Computed values

According to BEEF-vdW, demicheleite-(Cl) (bismuth sulfochloride) has a formation energy from the elements of -0.74 eV/atom. Experiment gives BiSCl (Pnma) a formation enthalpy of -207.5 kJ/mol (powder, 298 K, decomposition pressure measurements).
According to r2SCAN0, H4 Mg10 O18 Si3 [Pnn2] has a formation energy from the elements of -2.75 eV/atom. Experiment gives H4 Mg10 O18 Si3 (superhydrous B, Pnnm) a formation enthalpy of -9328 kJ/mol, or -2.762 eV/atom (298 K, drop-solution calorimetry).
At the MS2 level, zircon-type scandium phosphate [I4_1/amd] shows a formation energy from the elements of -3.02 eV/atom.
According to AM05, Ni2Si [Pnma] has a formation energy from the elements of -0.66 eV/atom. Measurements on it find a formation enthalpy of -0.486 eV/atom (δ, orthorhombic).